HSE06 gives Tl2CdSnTe4 (I-42m) a calculated least direct gap of 0.91 eV.
r2SCAN gives Li2CaCd (Fm-3m) a formation energy of -0.15 eV per atom.
r2SCAN predicts that ThRhAl (P-62m) has a phonon-limited resistivity at 300 K along the best direction in r2SCAN of 29.72 μΩ cm, a ratio of the highest to the lowest resistivity by direction in r2SCAN of 2.06, a phonon-limited resistivity at 77 K by Ziman's formula in r2SCAN of 8.59 μΩ cm, a rise of the phonon-limited resistivity with temperature at 300 K in r2SCAN of 0.35 % per K, a Drude lifetime of the electrons at 300 K in r2SCAN of 10.1 fs and a plasma energy in r2SCAN of 3.27 eV.
r²SCAN+rVV10 predicts that Ta2Fe4ZnGe (P4/mmm) has a magnetic moment of 0.00 μB per atom.
HSE06 gives LuInS2 (R-3m) a calculated least direct gap of 2.55 eV.
r2SCAN predicts that Li2AgSb (F-43m) has a density of 5.59 g/cm³, an energy above competing phases of -6 meV/atom and a cohesive energy of 2.65 eV/atom.
r2SCAN gives PbZrO3 (lead zirconate) (Amm2) a density of 7.84 g/cm³, an energy above competing phases of 41 meV/atom and a cohesive energy of 6.11 eV/atom. As measured, PbZrO3 (Pbam) has a density of 8.3 g/cm³.
r²SCAN+rVV10 predicts that InSn2Cl5 (Aea2) has a formation energy of -1.13 eV per atom.
PBEsol predicts that BaMg2Ge2 (I4/mmm) has a phonon-limited resistivity at 300 K along the best direction of 49.77 μΩ cm, a ratio of the highest to the lowest resistivity by direction of 1.23, a phonon-limited resistivity at 77 K by Ziman's formula of 10.47 μΩ cm, a rise of the phonon-limited resistivity with temperature at 300 K of 0.35 % per K, a Drude lifetime of the electrons at 300 K of 13.1 fs and a plasma energy in PBEsol of 2.56 eV.
r²SCAN+rVV10 gives NaInI2 (R-3m) a magnetic moment of 0.00 μB per atom.
the Bethe-Salpeter equation (on r²SCAN's bands, from HSE06's gap) predicts that K2Nb2WO9 (P3m1) (gap: HSE06) has a photon energy of the first bright exciton (counted from HSE06's gap) of 3.16 eV.
r²SCAN+U gives LiAlMo2O8 (lithium aluminum molybdate) (R-3) a magnetic moment of 0.00 μB per atom.
r²SCAN+U gives Li3FeMoO5 (P-1) a density of 4.53 g/cm³ and an energy above competing phases of 18 meV/atom.
PBE0 gives Nb2ReOs (Fm-3m) a density of 14.64 g/cm³.
r2SCAN gives beta-magnesium silicide a formation energy of -0.20 eV per atom. In experiments on Mg2Si (Fm-3m), the formation enthalpy is -67 kJ/mol.
HSE06 predicts that Bi2Se3 (bismuth selenide) (Immm) has a calculated band gap of 0.75 eV. Experimentally, Bi2Se3 (tetradymite type, R-3m) has a band gap of 0.28 eV.